Calculated properties

Task: estimate the PBEsol result for ordered LiTa0.5Nb0.5O3 (R3) (under biaxial strain of +2% in the (0001) plane).
Answer: volume 10.8 Å³ per atom

Q: What does rVV10 give for ordered W0.25Mo0.75Te2 (Imm2)?
A: The volume is 26.6 Å³ per atom.

Q: What does PBEsol give for Hf3SnO8 (P-4m2)?
A: The volume is 11.0 Å³ per atom.

Q: What does r²SCAN give for polar orthorhombic O2Zr (under biaxial strain of +3% in the (100) plane)?
A: The volume is 11.8 Å³ per atom.
Measurements on unstrained O2Zr (Pca21) find a volume of 11.28 Å³/atom (diffraction).

Q: What does PBEsol give for Ga2Se3 (P6_122) (under 1.5 GPa)?
A: The volume is 23.6 Å³ per atom.
As measured, Ga2Se3 (Cc) at ambient pressure has a volume of 24.56 Å³/atom (diffraction).

Task: estimate the PBE result for C15 W2Zr.
Answer: volume 18.7 Å³ per atom
When it is measured, the volume is 18.36 Å³/atom (diffraction).

Task: estimate the PET-OMat-S (machine-learned potential) result for Cs2CrS2 (Ibam).
Answer: volume 33.6 Å³ per atom

Task: estimate the CHGNet 0.3.0+D3(BJ) (machine-learned potential) result for BPS4 (I222) (+3.6% biaxial strain in the (001) plane) (remark: doubtful: it relaxed to a cell whose proportions differ from the given one's by over 8%).
Answer: volume 20.3 Å³ per atom
When unstrained BPS4 (I222) is measured, the volume is 22.15 Å³/atom (diffraction).

Task: estimate the PBE result for H6Hf2Ti3Zr (Pm).
Answer: volume 11.4 Å³ per atom

Task: estimate the PBE+D3 result for Cl2Cu3P2Sb (Fmm2).
Answer: volume 20.4 Å³ per atom

Q: What does rev-vdW-DF2 give for B2 HfRu?
A: The volume is 16.9 Å³ per atom.
In experiments on it, the volume is 16.77 Å³/atom (diffraction).

Task: estimate the PBEsol result for ordered ZnS0.875Te0.125 (P3m1) (uniaxially strained by +2.4% along [11-20]).
Answer: volume 20.4 Å³ per atom

Task: estimate the PBE+D3(BJ) result for ordered GeS1.5Se0.5 (P3m1) (under 1 GPa).
Answer: volume 19.4 Å³ per atom

Task: estimate the PBE result for ordered In0.75Al0.25Sb (P3m1).
Answer: volume 34.9 Å³ per atom

Task: estimate the MACE-MPA-0 (machine-learned potential) result for CsGaOTe (Pmm2).
Answer: volume 30.7 Å³ per atom

Q: What does PBE give for ordered Li3P0.5As0.5 (P4/mmm)?
A: The volume is 15.1 Å³ per atom.

Q: What does PET-MAD-S 1.6 (machine-learned potential) give for In4NAs3 (Pmm2)?
A: The volume is 24.5 Å³ per atom.

Q: What does PET-MAD-S 1.6 (machine-learned potential) give for ordered Sn0.875Si0.125 (Cm) (under biaxial strain of +1.5% in the (001) plane)?
A: The volume is 34.0 Å³ per atom.

Q: What does rigid-ion Morse (force field) give for wadsleyite (Mg2O4Si) (uniaxially strained by +0.5% along [001])?
A: The volume is 9.9 Å³ per atom.
In the lab, unstrained Mg2O4Si (Imma) shows a volume of 9.63 Å³/atom (diffraction).

Q: What does SevenNet-0+D3(BJ) (machine-learned potential) give for Se2Zr (P4_2/nmc)?
A: The volume is 23.2 Å³ per atom.

Task: estimate the r²SCAN result for AlB2 (P6/mmm) (under biaxial strain of -3% in the (0001) plane).
Answer: volume 8.0 Å³ per atom

Task: estimate the PBE result for CaO6Sb2 (Fm-3m).
Answer: volume 13.4 Å³ per atom
In experiments on CaO6Sb2 (P-31m), the volume is 13.27 Å³/atom (294 K, diffraction).

Q: What does PBE+D3(BJ) give for ReSTe (P-6m2)?
A: The volume is 20.0 Å³ per atom.
Experimentally, ReSTe (F-43m) has a volume of 21.11 Å³/atom (296 K, diffraction).

Task: estimate the CHGNet 0.3.0 (machine-learned potential) result for AlCo2Fe (Fm-3m) (uniaxially strained by +0.5% along [001]).
Answer: volume 11.6 Å³ per atom